First-principles data

Formula & Symmetry & Case & Method & Remark & Result & measured \\
\hline
TaNbAs2Se2 & C2/c & - & TM & - & N(E) within ~0.4 eV of E$_{F}$ 0.583 states/eV per atom & - \\
ordered GeS$_{0.5}$Se$_{0.5}$ & No. 26 & atomically thin sheet, 1 layer & PBE0@PBE & - & valence band maximum below the vacuum level 5.12 eV & GeS0.5Se0.5 (alloy, Pnma): ionisation energy = 5.6 eV (XPS) \\
Ta2NbRu2Cu & P4mm & (110) surface, 6.4 Å film & r2SCAN+SOC & - & N(E) within ~0.2 eV of E$_{F}$ 0.617 states/eV per atom & - \\
Hf$_{2}$InC (hafnium indium carbide) & No. 160 & Nb incorporated on the Hf sublattice (NbHf) (site 1 of 2), 1 in 14 & r²SCAN & - & energy of substitution 0.58 eV & - \\
Cs$_{2}$AuBr$_{7}$(100) surface & No. 139 & 11.9 Å film & BLYP & - & electron affinity 4.75 eV & - \\
Zr2NbIn & P4/mmm & (110) surface, 9.9 Å film & r2SCAN+D3(BJ) & - & N(E) within ~0.2 eV of E$_{F}$ 1.229 states/eV per atom & - \\
MgBePo2 & P-4m2 & - & revTPSS & doubtful: the cell and its end members may not have kept one structure & mixing energy relative to BePo and MgPo in the F$\bar{4}$3m structure 56.43 meV per atom & - \\
NbPt$_{4}$Pd$_{2}$(100) surface & No. 12 & 8.7 Å film & optPBE-vdW & - & N(E) within ~0.2 eV of E$_{F}$ 0.870 states/eV per atom & - \\